Within DFT-PBEsol, monoclinic Ta3Nb3CN5 (Cm) (-0.8% biaxial strain in the (001) plane) is found to have a lattice constant a of 12.03 Å, a length of lattice vector b of 2.950 Å, a cell length c of 7.559 Å, a mass per unit volume of 12.02 g/cm3, an avg. NN distance rNN of 2.175 Å and a d_min(N–first shell) of 2.158 Å.

In the lab, CsPbI3 (Pm-3m) shows a = 6.289 Å (cubic perovskite). alpha-CsPbI3 (Pm-3m) was studied in DFT-PBEsol, where its lattice constant a equals 6.260 Å, its mass per unit volume equals 4.878 g/cm3 and its avg. NN distance rNN equals 3.390 Å.

As measured, ZnV2O6 (C2) at ambient pressure has a density of 4.38 g/cm³ (single crystal, X-ray density). As measured, ZnV2O6 (C2/m) has a = 9.245, b = 3.528, c = 6.573 Å (powder XRD, on the paper's own axes). Within DFT-r2SCAN, brannerite-type ZnV2O6 (C2/m) (at 4 GPa) is found to have a lattice constant a of 9.167 Å, a length of lattice vector b of 3.489 Å, a cell length c of 6.454 Å, a mass per unit volume of 4.611 g/cm3, an avg. NN distance rNN of 1.742 Å and a d_min(O–first shell) of 1.670 Å.

Measurements on Bi4Te3 (R-3m) find a = 4.43, c = 41.87 Å (laitakarite type) and a density of 8.45 g/cm³ (pilsenite). Within PBE+D3(BJ), pilsenite (Bi4Te3) (R-3m) is found to have a lattice constant a of 4.445 Å, a cell length c of 41.56 Å, a mass per unit volume of 8.539 g/cm3 and an avg. NN distance rNN of 3.101 Å.

hexagonal WMo2N3 (P-6m2) (-3% uniaxial strain along [0001]) was studied in DFT-PBEsol, where its lattice constant a equals 2.852 Å, its cell length c equals 16.53 Å, its mass per unit volume equals 11.92 g/cm3, its avg. NN distance rNN equals 2.141 Å, its d_min(Mo–first shell) equals 2.135 Å and its longest Mo–X distance (X = first-shell neighbor) equals 2.159 Å.

trigonal Sn3S5Se (P3m1) was studied in PBE+D3(BJ), where its lattice constant a equals 3.698 Å, its cell length c equals 17.52 Å, its mass per unit volume equals 4.765 g/cm3 and its avg. NN distance rNN equals 2.603 Å.

Within rev-vdW-DF2, monoclinic Sn2Ge2Se3Te (Pm) is found to have a lattice constant a of 4.642 Å, a length of lattice vector b of 4.088 Å, a cell length c of 11.35 Å, a mass per unit volume of 5.764 g/cm3, an avg. NN distance rNN of 2.710 Å and an interaxial angle β in the conventional cell of 90.28 deg.

orthorhombic Rb2Li3NiO4 (Ibam) was studied in PBE+U, where its lattice constant a equals 4.929 Å, its length of lattice vector b equals 9.809 Å and its cell length c equals 11.49 Å.

monoclinic GeBiSbTe4 (P2/m) was studied in DFT-PBE, where its lattice constant a equals 7.543 Å, its length of lattice vector b equals 4.341 Å, its cell length c equals 13.65 Å, its mass per unit volume equals 6.907 g/cm3, its avg. NN distance rNN equals 3.003 Å and its interaxial angle β in the conventional cell equals 100.6 deg.

IrPdSi2 (Pmn21) (-3% biaxial strain in the (001) plane) was studied in DFT-r2SCAN, where its lattice constant a equals 3.404 Å, its length of lattice vector b equals 5.284 Å, its cell length c equals 6.232 Å, its mass per unit volume equals 10.51 g/cm3, its avg. NN distance rNN equals 2.386 Å and its d_min(Ir–first shell) equals 2.404 Å.

Within PBE+U, rhombohedral MgMn3O7 (R-3) is found to have a lattice constant a of 7.663 Å and a cell length c of 14.75 Å.

Experiment gives unstrained Hf0.5Ti0.5O2 (Pbcn) a density of 7.21 g/cm³. Within DFT-PBEsol, orthorhombic ordered Hf0.5Ti0.5O2 (Pmn21) (-1.2% biaxial strain in the (010) plane) is found to have a lattice constant a of 3.836 Å, a length of lattice vector b of 6.293 Å, a cell length c of 9.113 Å, a mass per unit volume of 4.384 g/cm3, an avg. NN distance rNN of 1.879 Å and a d_min(Ti–first shell) of 1.790 Å.

Ta2CS (Amm2) (+1.6% biaxial strain in the (001) plane) was studied in DFT-PBEsol, where its lattice constant a equals 6.227 Å, its length of lattice vector b equals 9.594 Å, its cell length c equals 5.788 Å, its mass per unit volume equals 11.70 g/cm3, its avg. NN distance rNN equals 2.175 Å and its d_min(C–first shell) equals 2.001 Å.

Experiment gives CsO (Immm) a = 4.322, b = 6.43, c = 7.517 Å (diffraction, on the paper's own axes). Experiment gives unstrained CsO (Immm) a density of 4.74 g/cm³ (powder, X-ray density). Within DFT-PBEsol, orthorhombic CsO (Immm) (+3% uniaxial strain along [001]) is found to have a lattice constant a of 4.252 Å, a length of lattice vector b of 6.328 Å, a cell length c of 7.671 Å, a mass per unit volume of 4.791 g/cm3, an avg. NN distance rNN of 2.209 Å and a d_min(Cs–first shell) of 2.922 Å.

Experiment gives HgCl (I4/mmm) a = 4.479, c = 10.905 Å (calomel) and a density of 7.166 g/cm³ (calomel, X-ray density). Within r²SCAN+D3(BJ), calomel (HgCl) is found to have a lattice constant a of 4.442 Å, a cell length c of 11.04 Å, a mass per unit volume of 7.196 g/cm3 and an avg. NN distance rNN of 2.458 Å.

Measurements on Cs2NaLaCl6 (elpasolite, Fm-3m) find a density of 3.26 g/cm³ (single crystal, Ce-doped). tetragonal Cs2NaLaCl6 (P4/mmm) (at 4 GPa) was studied in DFT-r2SCAN, where its lattice constant a equals 7.379 Å, its cell length c equals 5.388 Å, its mass per unit volume equals 3.624 g/cm3, its avg. NN distance rNN equals 2.820 Å, its d_min(Cs–first shell) equals 3.690 Å and its longest Cs–X distance (X = first-shell neighbor) equals 3.751 Å.

In the lab, CrVMoO7 (P-1) shows a = 5.527, b = 6.582, c = 7.865 Å (single crystal, 153 K, single-crystal X-ray diffraction, on the paper's own axes). triclinic CrVMoO7 (P-1) was studied in PBE+U, where its lattice constant a equals 5.624 Å, its length of lattice vector b equals 6.752 Å and its cell length c equals 8.001 Å.

TaCrCo2B2 (P-62m) was studied in DFT-PBE, where its lattice constant a equals 8.208 Å and its cell length c equals 3.113 Å.

PtNiCu2Al4 (Pmmm) was studied in DFT-PBEsol, where its lattice constant a equals 3.013 Å, its length of lattice vector b equals 5.840 Å, its cell length c equals 5.904 Å, its mass per unit volume equals 7.813 g/cm3, its avg. NN distance rNN equals 2.545 Å and its d_min(Al–first shell) equals 2.524 Å.

Within DFT-r2SCAN, monoclinic In2YAlN4 (C2) is found to have a lattice constant a of 6.919 Å, a length of lattice vector b of 9.832 Å, a cell length c of 4.892 Å, a mass per unit volume of 5.667 g/cm3 and an avg. NN distance rNN of 2.020 Å.

Within DFT-PBEsol, rhombohedral ordered GaP0.5Sb0.5 (R3m) is found to have a lattice constant a of 4.087 Å, a cell length c of 40.16 Å, a mass per unit volume of 5.012 g/cm3 and an avg. NN distance rNN of 2.448 Å.

orthorhombic Al5NP4 (Imm2) (-1.6% uniaxial strain along [010]) was studied in DFT-PBE, where its lattice constant a equals 3.728 Å, its length of lattice vector b equals 18.56 Å, its cell length c equals 5.268 Å, its mass per unit volume equals 2.486 g/cm3, its avg. NN distance rNN equals 2.194 Å and its d_min(N–first shell) equals 1.928 Å.

monoclinic CsRbLi4Cl6 (C2/m) (+0.5% biaxial strain in the (001) plane) was studied in DFT-PBE, where its lattice constant a equals 6.937 Å, its length of lattice vector b equals 12.64 Å, its cell length c equals 6.893 Å, its mass per unit volume equals 2.569 g/cm3, its avg. NN distance rNN equals 2.588 Å and its d_min(Rb–first shell) equals 3.447 Å.

Within DFT-PBE, Cu5Ge2 (R-3m) (-1.2% biaxial strain in the (0001) plane) is found to have a lattice constant a of 4.077 Å, a cell length c of 20.21 Å, a mass per unit volume of 7.926 g/cm3, an avg. NN distance rNN of 2.474 Å, a d_min(Ge–first shell) of 2.457 Å and a longest Ge–X distance (X = first-shell neighbor) of 2.908 Å.